How well do first-principles methods describe Tl3PS4 (Pnma)?

Volume: calculated: rev-vdW-DF2 26.99 Å³/atom; MS2 27.2 Å³/atom; GGA-PBEsol 25.98 Å³/atom; r²SCAN 27.74 Å³/atom; HSE 28.99 Å³/atom; r²SCAN+rVV10 26.47 Å³/atom; LDA 24.43 Å³/atom; LAK 29.68 Å³/atom; vdW-DF3-opt2 26.64 Å³/atom; HSEsol 26.48 Å³/atom; PBE0 28.86 Å³/atom; r²SCANh 27.8 Å³/atom; GGA-PBE 29.46 Å³/atom; rVV10 27.5 Å³/atom | lab: 26.53 Å³/atom (diffraction)
Band gap: calculated: vdW-DF2 2.15 eV; GGA-PBE 2.30 eV; GGA-PBEsol 1.79 eV; OFR2 2.03 eV; vdW-DF-cx 1.80 eV; LDA 1.54 eV; r²SCAN 2.43 eV; MS2 2.28 eV; r²SCAN+D3 2.27 eV; HSE 2.63 eV; HSEsol 2.64 eV; rVV10 1.82 eV; r²SCAN with spin-orbit coupling, on the r²SCAN+rVV10 structure 2.06 eV; HLE17, on the r²SCAN+rVV10 structure 2.59 eV | lab: 2.0 eV (from S K emission and absorption edges, error 0.2 eV, X-ray emission and absorption); 2.2 eV (from P K emission and absorption edges, error 0.3 eV, X-ray emission and absorption)
Density: calculated: r²SCAN+rVV10 6.06 g/cm³ | lab: 6.04 g/cm³ (K3PS4 type, X-ray density, X-ray diffraction)